DFT results

formula & space group & system & theory & remark & result & observed \\
\hline
calcium magnesium oxide CaMgO$_2$ & Pmmn & +0.8% biaxial strain in the (001) plane & r²SCAN & - & cell parameter a 3.173 angstrom; lattice constant b 4.635 angstrom; unit-cell parameter c 6.373 angstrom; theoretical density 3.415 g/cm^3; average distance from each atom to its closest neighbor 2.181 angstrom; minimum first-shell distance around Ca 2.309 angstrom & - \\
TiTaVRh & F-43m & - & GGA-PBEsol & without LO-TO splitting & maximum zone-center phonon frequency (no LO-TO splitting) 258 1/cm & - \\
barium bismuth niobium oxide Ba$_2$BiNbO$_6$ & C2/m & +1.6% uniaxial strain along [001] & revM06 & - & calculated band gap 4.89 eV & Ba2BiNbO6 (double perovskite, R-3): band gap = 2.8 eV (film, 300 K, UV-vis-NIR absorption) \\
tin nitride SnN & P-62m & - & r2SCAN+rVV10 & - & atomic volume 14.2 Å³ per atom & - \\